Computed values

| Formula | Space group | Case | Method | Remark | Result | experiment |
|---|---|---|---|---|---|---|
| ordered PbS0.5Se0.5 | C2/m | - | GGA-PBEsol | - | volumetric mass density 8.103 g cm⁻³; mean nearest-neighbor separation 2.977 Å; lattice constant a 14.06 Å; lattice constant b 4.238 Å; lattice constant c 7.338 Å; β (conventional cell) 100.0 deg | - |
| β-Ge3N4 | P63/m | uniaxial strain ∥ [1-100]: +1.2% | HSE06@PBE | - | calculated direct band gap 3.554 eV | - |
| SbFeSe3 | R3 | uniaxial strain ∥ [11-20]: -1.6% | GGA-PBEsol | - | calculated band gap 0.00 eV | - |
| IrCoTiSi6 | P3m1 | 4.5 GPa | LDA | - | DOS within ~0.2 eV of E_F 0.385 states/eV per atom | - |
| Al3AsSb2 | Imm2 | (001) in-plane biaxial strain of +2.4% | HSE06@PBE | - | calculated direct band gap 1.674 eV | - |
| GeSi2O6 | C222 | - | GLLB-SC | doubtful | hole eff. mass (directional harmonic avg.) 3.244 m₀ | - |
| rock-salt CsCl | Fm-3m | +2% uniaxial strain along [110] | GGA-PBEsol | - | lowest optical-branch frequency at the BZ center (negative for an imaginary mode) 93.38 1/cm; mean high-frequency relative permittivity 2.497 | unstrained CsCl (Pm-3m): electronic permittivity = 2.6 (square of refractive index) |
| Ca4SbBiO | I4mm | - | LDA | - | electron effective mass m* 0.18 m₀ | - |
| ordered SnS0.25Se1.75 | C2 | - | GGA-PBE | - | calculated direct band gap 1.357 eV | - |
| hexagonal close-packed Ag | - | (10-10) in-plane biaxial strain of +1.2% | PET-OMat-S (machine-learned potential) | - | lowest optical-branch frequency at the BZ center (negative for an imaginary mode) 60.68 1/cm | - |
| SnPtTe4 | P3m1 | - | GGA-PBEsol | - | DOS within ~0.2 eV of E_F 0.329 states/eV per atom | - |
| InBP2 | P-6m2 | in the GaBP2 lattice | rev-vdW-DF2 | - | mean nearest-neighbor separation 2.088 Å; mean distance d_avg of the 3 nearest atoms from the In site 2.088 Å | - |
| HgTiCO | P3m1 | - | optB88-vdW | - | electron effective mass m* 0.48 m₀ | - |
| Zr3Mn3Sn2 | P-6m2 | - | MACE-MPA-0 (machine-learned potential) | - | lowest optical-branch frequency at the BZ center (negative for an imaginary mode) 24.31 1/cm | - |
| InGaAl2O6 | R3 | uniaxial strain ∥ [11-20]: +3% | optB88-vdW | doubtful | hole eff. mass (directional harmonic avg.) 1.694 m₀ | - |
| Li3P | P6/mmm | - | GGA-PBE | without LO-TO splitting | maximum zone-center phonon frequency (no LO-TO splitting) 536 1/cm | - |
| dhcp Mg | - | initial symmetry P63/mmc | EAM (force field) | - | modulus of rigidity (Hill average) 18.57 GPa; Hill Young's modulus E_H 47.80 GPa; C11 65.97 GPa; C12 28.35 GPa; C13 17.57 GPa; C33 77.30 GPa | Mg (hcp, P63/mmc): shear modulus = 16.7 GPa (single crystal, minimum over crystal directions), Young's modulus = 45 GPa (298 K) |
| NaNi3O2F6 | P21/c | - | PBE+U | - | largest local spin magnetic moment μ_spin 1.790 μ_B | - |
| HgZnTe2 | R3m | +2% biaxial strain in the (0001) plane | PET-OMAD-S (machine-learned potential) | - | atomic volume 32.0 Å3/atom | - |
| K4ZnBiAs | R3m | (10-10) in-plane biaxial strain of -0.5% | PET-OMAD-S (machine-learned potential) | - | lowest optical-branch frequency at the BZ center (negative for an imaginary mode) 17.85 1/cm | - |
| HfAl | P4/mmm | - | GGA-PBE | - | DOS within ~0.4 eV of E_F 0.704 states/eV per atom | - |
| SrAl4 | I4/mmm | uniaxial strain ∥ [001]: +1.5% | GGA-PBE | doubtful | DOS within ~0.2 eV of E_F 0.250 states/eV per atom | - |
| Ca3SiS | P3m1 | - | WC | doubtful | hole eff. mass (directional harmonic avg.) 0.728 m₀ | - |
| In3Al2GaSe4Te2 | - | two-dimensional crystal, uniaxially strained by +3% along a shortest lattice vector | PBE0@PBE | - | calculated band gap 2.89 eV | - |
| KLaTi2O6 | P4/mmm | - | GGA-PBE | - | volumetric mass density 5.042 g cm⁻³; mean nearest-neighbor separation 2.114 Å; lattice constant a 3.931 Å; lattice constant c 7.881 Å; mean distance d_avg of the 12 nearest atoms from the La site 2.706 Å | - |
| ordered Ta0.25Nb0.75P | C2 | - | PET-OMat-S (machine-learned potential) | - | lowest optical-branch frequency at the BZ center (negative for an imaginary mode) 132.4 1/cm | - |
| ordered Zr0.5Ti0.5N | P4/mmm | (001)-plane biaxial strain: +2.4%, cell clamped out of plane | GGA-PBE | - | mean nearest-neighbor separation 2.217 Å; minimum first-shell distance around Ti 2.217 Å; d_max from Ti to its first coordination shell 2.281 Å | - |
| Zn8SSe4Te3 | P3m1 | - | GGA-PBE | - | volumetric mass density 5.133 g cm⁻³; mean nearest-neighbor separation 2.506 Å; lattice constant a 4.148 Å; lattice constant c 27.22 Å; mean distance d_avg of the 4 nearest atoms from the Zn site 2.546 Å | - |
| ordered Zr0.5Ti0.5S2 | P-3m1 | - | HSE | doubtful: the step to a band edge, which was taken from another method's bands, may not hold here | calculated direct band gap 1.054 eV | - |
| Ba2ZrSnO6 | P4/mmm | - | LDA | - | calculated direct band gap 3.502 eV | BaZr0.5Sn0.5O3 (alloy, Pm-3m): band gap = 4.2 eV (UV-vis diffuse reflectance at room temperature) |
| FePt2Ni | P2/m | - | PET-OMat-S (machine-learned potential) | - | incompressibility 140 GPa | - |
| ordered Hf0.25Zr0.75O2 | P-4m2 | (001) in-plane biaxial strain of -1.5% | GGA-PBE | - | atomic volume 11.2 Å3/atom | - |